formula & symmetry & case & lab value & theory & remark & result \\
\hline
SnPb2S3 & Immm & +3% (001) biaxial strain & - & PET-MAD-S 1.6 (machine-learned potential) & - & energy relative to the unstrained structure 13.25 meV per atom; average in-plane stress (tensile positive) 2.628 GPa \\
In3B4As3Sb4 & R3m & - & - & DFT-PBE & - & formation energy per atom 0.33 eV per atom \\
ZrTe5 & - & sheet & - & DFT-PBEsol & doubtful & WF 4.42 eV \\
ordered CdS0.5Se0.5 & P4/mmm & - & - & DFT (LDA) & doubtful & average DOS within approximately ±0.4 eV of the Fermi level 0.156 states/eV per atom \\
CrFe4 & C2/m & +1.2% [001] uniaxial strain & - & DFT-PBEsol & doubtful & total magnetic moment per atom 1.63 μB/atom \\
NbW3Se5Te3 & Cm & +2% (100) biaxial strain & - & PBE+D3(BJ) & - & energy relative to the unstrained structure 9.317 meV per atom; average in-plane stress (tensile positive) 3.481 GPa \\
MgAu4Sn & F-43m & - & - & DFT-PBE & - & density 12.63 g/cm^3; mean nearest-neighbour distance 2.941 angstrom; lattice parameter along the a axis 7.881 angstrom; average distance from the Au site to its 6 nearest neighbors 2.786 angstrom \\
fluorite-type purple plague & - & at 16 GPa & AuAl2 (Fm-3m) at ambient pressure: volume = 18.00 Å³/atom (diffraction) & PET-OMat-S (machine-learned potential) & - & atomic volume 16.5 Å3/atom \\
CuInW2O8 & C2/c & - & - & DFT-PBEsol & - & formation energy per atom -1.85 eV per atom \\
ordered Mg0.25Zn0.75O & I-42m & +3% (001) biaxial strain & - & rigid-ion Morse (force field) & - & atomic volume 11.8 Å3/atom \\
WNbO4 & Cmmm & - & - & revPBE & - & formation energy per atom -2.13 eV per atom \\
Co2ZnO3 & C2/m & spin-restricted & - & DFT-PBE & - & lattice parameter along the a axis 12.92 angstrom; lattice parameter b 2.961 angstrom; lattice constant c 2.961 angstrom; density 6.966 g/cm^3; mean nearest-neighbour distance 2.010 angstrom \\